According to rSCAN, Ni6BSi2 (P-62m) (-1% biaxial strain in the (0001) plane) has a mean density of states in a window of roughly ±0.2 eV centred on E_F of 0.422 states/eV per atom. According to PET-OMat-S (machine-learned potential), ThRu₃Si₂ (#191) (+2% biaxial strain in the (11-20) plane) has a strain-induced change in total energy of 14.30 meV atom⁻¹ and an average in-plane stress (tensile positive) of 6.373 GPa. According to PBEsol, PbZn₅S₆ (#156) has a density ρ of 4.766 g cm⁻³, an average distance from each atom to its closest neighbor of 2.358 angstrom, a lattice parameter a of 3.826 angstrom, a length of lattice vector c of 19.97 angstrom and a ⟨d⟩ from the Pb site to its 4 NNs of 2.791 angstrom. According to PBEsol, Ni2Ag3Al3 (P4mm) (on the lattice of Ni2Cu3Al3) has an average distance from each atom to its closest neighbor of 2.453 angstrom and an average first-shell bond length around the Ag site of 2.559 angstrom. At the PET-OMat-S (machine-learned potential) level, CaMg₁₄Nb (#187) (+0.8% biaxial strain in the (0001) plane) shows a strain-induced change in total energy of 0.787 meV atom⁻¹ and an average in-plane stress (tensile positive) of 0.673 GPa. At the r2SCAN level, VNbS4 (P-6m2) (-1.2% biaxial strain in the (0001) plane) shows a net magnetization of 0.16 μ_B/atom. At the vdW-DF-cx level, Al₃N₂Sb (#156) shows a formation energy per atom of -0.91 eV/atom. According to SevenNet-l3i5 (machine-learned potential), molybdenum (#229) has a Hill shear modulus of 32.81 GPa, a Young's modulus E in the Hill approximation of 94.63 GPa, a C11 of 376.1 GPa, a C12 of 219.3 GPa and a C44 of 16.63 GPa. As measured, Mo (Im-3m) has a shear modulus of 126 GPa (polycrystal, 293 K), a Young's modulus of 324 GPa (wire), a C11 of 460 GPa (bcc), a C12 of 161.6 GPa (298 K, ultrasonic pulse superposition) and a C44 of 109.2 GPa (single crystal, 273 K).